Simulation summary

With r²SCAN, we obtain for hexagonal AsCo3Ge2Mn3 (P-62m) a theoretical density of 8.03 g/cm^3, an energy relative to competing phases of 60 meV atom⁻¹, a cohesive energy of 4.07 eV/atom and a density of states at the Fermi level of 0.38 per eV per atom.
With r2SCAN+rVV10, we obtain for a (310)-oriented surface of orthorhombic copper palladium oxide (CuPd2O3) (Cccm) a surface energy per unit area of 1.62 J/m².
With r²SCAN, we obtain for rhombohedral Cu-Hg-Zn compound Cu4Hg2Zn(10-11) surface (R-3) a surface energy per unit area of 0.93 J/m².
With HSE06, we obtain for tetragonal Cu2Lu5Pt8Sb8Sn2Y5 (I-4) a computed band gap Eg of 0.48 eV.
Calculations on tetragonal iron niobium oxide (FeNbO4) (P-42_1m) with r2SCANh yield an atomic volume of 11.0 Å^3/atom. When FeNbO4 (P2/c) is measured, the volume is 10.82 Å³/atom (diffraction).
With HSE06, we obtain for LiMoOBrF4 (P1) a computed band gap Eg of 1.61 eV.
Calculations on BaPd (P63/mmc) with r²SCAN yield a net spin moment of 0.00 Bohr magnetons per atom.
With r²SCAN, we obtain for tetragonal vanadium molybdenum carbide (V4MoC4) (I4/m) a B0 of 257 GPa.
With r²SCAN, we obtain for trigonal ordered Ga0.5Al0.5N (P3m1) (temperature: 300) a maximum directional lattice thermal conductivity at 300 K from the Boltzmann transport equation with r2SCAN of 213.18 W m⁻¹ K⁻¹, an isotopically pure average lattice thermal conductivity at 300 K (r2SCAN, BTE) of 199.84 W m⁻¹ K⁻¹, a four-phonon (4ph) share of scattering among the phonons responsible for heat transport at 300 K from the Peierls–Boltzmann equation in r2SCAN of 2.6 %, a cutoff MFP giving half of the total lattice thermal conductivity at 300 K by the BTE with the r2SCAN meta-GGA of 526.7 nm, a lattice thermal conductivity along the a axis at 300 K from the Boltzmann transport equation with r2SCAN of 213.18 W m⁻¹ K⁻¹ and a BTE-calculated b-direction phonon thermal conductivity κph at 300 K in r2SCAN of 213.18 W m⁻¹ K⁻¹.
With r2SCAN+rVV10, we obtain for a (100)-oriented surface of orthorhombic silver mercury bromide (Ag2HgBr4) (Cmmm) a surface energy per unit area of 0.26 J/m².
With r2SCAN+rVV10, we obtain for CdZnSn2Sb4 (I-4) an E_form of -0.06 eV/atom.
With r²SCAN, we obtain for orthorhombic As2Sc3Se(105) surface (Immm) a WF of 3.43 eV.